Formula; Space group; Functional; Remark; Pugh's ductility index (B/G); Longitudinal speed of sound [km s⁻¹]; Sound velocity vT (shear mode) [km s⁻¹]; Average sound velocity [km s⁻¹]; Debye temperature TD [K]; Minimal lattice thermal conductivity (k_min) [W m⁻¹ K⁻¹]; measured
layered perovskite distrontium ruthenate; I4/mmm; r2SCAN; -; 1.88; 6.53; 3.64; 4.06; 504; 1.3; Debye temperature = 465 K (300 K, from elastic constants by resonant ultrasound spectroscopy)
Zr4GeP; P4/mcc; r2SCAN; metallic, and in good metals electrons carry most of the heat; 1.40; 6.23; 3.77; 4.17; 463; 1.1; -
Y6C2PSe3; C2/m; r2SCAN; metallic, and in good metals electrons carry most of the heat; 1.42; 5.87; 3.54; 3.91; 420; 0.94; -
Ga2Mg2La; I4/mmm; r2SCAN; metallic, and in good metals electrons carry most of the heat; 1.30; 5.02; 3.09; 3.41; 358; 0.77; -
ordered Mg0.5Zn0.5Ag; I-4m2; r2SCAN; metallic, and in good metals electrons carry most of the heat; 3.20; 3.99; 1.88; 2.11; 246; 0.66; -
RhRu2ScC; P4/mmm; r2SCAN; metallic, and in good metals electrons carry most of the heat; 1.73; 6.98; 3.99; 4.43; 556; 1.5; -
C11H18N2Sn; P-1; r²SCAN+rVV10; -; 2.05; 3.37; 1.83; 2.04; 295; 0.92; -
In5RhTi; P4/mmm; r2SCAN; metallic, and in good metals electrons carry most of the heat; 2.46; 4.06; 2.08; 2.33; 252; 0.60; -
titanium dioxide; P3_121; r2SCAN; -; 0.70; 2.95; 2.07; 2.25; 256; 0.58; TiO2 (rutile, P42/mnm): longitudinal speed of sound = 9.21 km/s, transverse speed of sound = 5400 m/s, or 5.4 km/s (average value), Debye temperature = 760 K
VNb4Ta4; I4/mmm; r2SCAN; metallic, and in good metals electrons carry most of the heat; 3.56; 4.53; 2.05; 2.31; 264; 0.71; -
Zn4Rh; I4/m; r2SCAN; metallic, and in good metals electrons carry most of the heat; 3.01; 4.65; 2.23; 2.51; 313; 0.89; -
Sr2Ir4InSb3; P-4m2; r2SCAN; metallic, and in good metals electrons carry most of the heat; 2.95; 4.04; 1.95; 2.19; 233; 0.56; -